compound  space group  functional  remark  result  expt.
Co2 Hf1 Si2  I4/mmm, tetragonal  DFT (PBEsol)  not checked against measurements  electron-phonon coupling constant λ 0.218; transport electron-phonon coupling constant λ_tr (along a) 0.244; transport electron-phonon coupling constant λ_tr (along c) 0.228; logarithmic average phonon energy ω_log 21.2 meV  -
C14 ScOs2  -  DFT (PBEsol)  not checked against measurements  electron-phonon coupling constant λ 0.844; transport electron-phonon coupling constant λ_tr (along a) 0.821; transport electron-phonon coupling constant λ_tr (along c) 0.833; logarithmic average phonon energy ω_log 13.9 meV  electron–phonon coupling constant = 0.64 (hexagonal Laves C14, MgZn2-type, by McMillan's formula, heat capacity with McMillan inversion)
C1 Ru3 Sc1  Pm-3m, cubic  r2SCAN meta-GGA  not checked against measurements  electron-phonon coupling constant λ 0.207; transport electron-phonon coupling constant λ_tr 0.232; logarithmic average phonon energy ω_log 22.3 meV  -
Al8 Mo3  C2/m, monoclinic  DFT (PBEsol)  not checked against measurements; it has a gap in HSE06, so may be no metal  electron-phonon coupling constant λ 0.0680; transport electron-phonon coupling constant λ_tr (xx, along a) 0.0604; transport electron-phonon coupling constant λ_tr (yy, along b) 0.0571; transport electron-phonon coupling constant λ_tr (zz) 0.0601; logarithmic average phonon energy ω_log 28.2 meV  -
NiAs-type nickel bismuthide  -  RPBE  not checked against measurements  electron-phonon coupling constant λ 0.354; transport electron-phonon coupling constant λ_tr (along a) 0.372; transport electron-phonon coupling constant λ_tr (along c) 0.390; logarithmic average phonon energy ω_log 10.5 meV  -
NiAs-type CuSn  P63/mmc, hexagonal  r²SCAN+SOC  not checked against measurements  electron-phonon coupling constant λ 0.352; transport electron-phonon coupling constant λ_tr (along a) 0.354; transport electron-phonon coupling constant λ_tr (along c) 0.378; logarithmic average phonon energy ω_log 11.0 meV  -
L12 TaIr3  Pm-3m, cubic  RPBE  not checked against measurements  electron-phonon coupling constant λ 0.211; transport electron-phonon coupling constant λ_tr 0.205; logarithmic average phonon energy ω_log 17.6 meV  -
L12 ScRh3  -  RPBE  not checked against measurements  electron-phonon coupling constant λ 0.448; transport electron-phonon coupling constant λ_tr 0.488; logarithmic average phonon energy ω_log 16.2 meV  -